When IrTaBa₂Se₆ (space group No. 164) is calculated with GGA-PBEsol, the formation energy is -1.2 eV/atom.

We ran r2SCAN+rVV10 on Au₂CsP (space group No. 129) and found that its formation energy is -0.4 eV/atom.

When Hg3TiS2Cl6 (space group P-3m1) is calculated with r2SCAN+rVV10, the density ρ is 4.86 g/cc, the energy above the convex hull of competing phases is -8 meV/atom and the E_coh per atom is 2.88 eV/atom.

When ZrCu₃LiSe₄ (space group No. 215) is calculated with r²SCAN, the density ρ is 5.11 g/cc, the energy above the convex hull of competing phases is 29 meV/atom and the E_coh per atom is 4.06 eV/atom.

When Mn₄O₆H₃Br₂ (space group No. 160) is calculated with GGA-PBE, the largest site-resolved magnetic moment is 3.99 μ_B, the magnetization is 0.42 T and the min(E_non-FM) − EFM is -72 meV per magnetic atom.

We ran GGA-PBE on NaIrPtP2 (space group P3121) and found that its density ρ is 8.45 g/cc, its energy above the convex hull of competing phases is 28 meV/atom, its E_coh per atom is 4.73 eV/atom and its DOS at EF is 0.06 per eV per atom.

We ran the RPA on formation and cohesion (on PBEsol's orbitals) on sudburyite (PdSb) (space group P63/mmc) and found that its RPA formation energy is -0.47 eV/atom and its RPA atomization energy per atom is 3.58 eV/atom.

We ran r²SCAN on Al₅Ni₂La (space group No. 71) and found that its net magnetic moment μ is 0.0 μB per atom.

In the lab, NaSb (P21/c) shows a formation enthalpy of -66.11 kJ/mol (selected value of Hultgren et al.). We ran HSE on NaSb (space group No. 19) and found that its formation energy is -0.4 eV/atom.

When Th₂NCl₂ (space group No. 164) is calculated with r2SCAN+rVV10, the net magnetic moment μ is 0.0 μB per atom.

We ran r²SCAN on Ti₄Na₃F₁₈ (space group No. 148) (remark: the magnetic order is undecided) and found that its net magnetic moment μ is 0.0 μB per atom.

We ran r²SCAN on Al₂Si₂O₇ (space group No. 2) and found that its modulus of rigidity is 89 GPa and its modulus of elasticity is 224 GPa.

When BaPtSn2Bi (space group I4mm) is calculated with r²SCAN, the density ρ is 9.05 g/cc, the energy above the convex hull of competing phases is 47 meV/atom, the E_coh per atom is 3.99 eV/atom and the DOS at EF is 0.21 per eV per atom.

We ran r2SCAN with spin-orbit coupling on Pt₃Na₆H₁₀ (space group No. 69) and found that its r2SCAN spin splitting at the valence band maximum is 0.000 meV, its Rashba parameter at the VBM (r2SCAN) is 0.00 eV Å, its r²SCAN spin-splitting energy ΔE at the CBM is 0.000 meV, its r2SCAN Rashba coefficient αR at the CBM is 0.00 eV Å and its ΔE_valley (VBM, r2SCAN) is 0.000 meV.

We ran GGA-PBE on InNi₅EuAs₂ (space group No. 123) and found that its density ρ is 8.47 g/cc, its energy above the convex hull of competing phases is 15 meV/atom, its E_coh per atom is 4.23 eV/atom and its DOS at EF is 0.85 per eV per atom.

We ran r²SCAN on BiAgCa (space group No. 194) and found that its formation energy is -0.6 eV/atom.